First-principles data

## diopside (CaMgSi₂O₆) (C2/c, no. 15)
vdW-DF-cx results
aggregate shear modulus: 69.4 GPa
E (polycrystalline average): 172 GPa
Poisson coefficient ν in the isotropic approximation: 0.240
elastic constant C11: 207 GPa
elastic constant C12: 73.5 GPa
elastic constant C13: 58.2 GPa
measured: shear modulus 67 GPa (clinopyroxene, 298 K), Young's modulus 170 GPa (diopside, sintered bioceramic), Poisson's ratio 0.26 (diopside)

## Rh1 Ti1 (P4/mmm, no. 123)
r²SCAN results
energy of cohesion: 5.84 eV/atom

## orthorhombic LaGaO₃ (Pnma, no. 62)
PBE results
static relative permittivity: 29.6
measured: static permittivity 26 (orthorhombic perovskite)

## AlTi₄N₃ MAX phase
r2SCAN-L results
a: 2.981 Å
length of lattice vector c: 23.384 Å
measured: a = 2.99, c = 23.38 Å (hexagonal, 298 K)

## Gd3Ga5O12 (Ia-3d), on the r2SCAN structure
HISS results
calculated energy band gap: 6.18 eV
measured: band gap 5.66 eV (single crystal, spectroscopic ellipsometry and transmittance)

## As1 Cr1 (Pnma, no. 62)
MS2 results
spin moment per Cr atom: 2.52 Bohr magnetons
spin moment per As atom: 0.00 Bohr magnetons
measured: ordered moment 1.7 μB (MnP type, for Cr)

## beta-NaFeO₂
r2SCANh results
atomic volume: 13.4 Å3/atom
measured: volume 13.60 Å³/atom (diffraction)

## TiB (Pnma), on the r2SCAN structure
RPA results
energy of cohesion: 5.93 eV/atom
measured: cohesive energy 279 kcal/mol, or 6.05 eV per atom (298 K)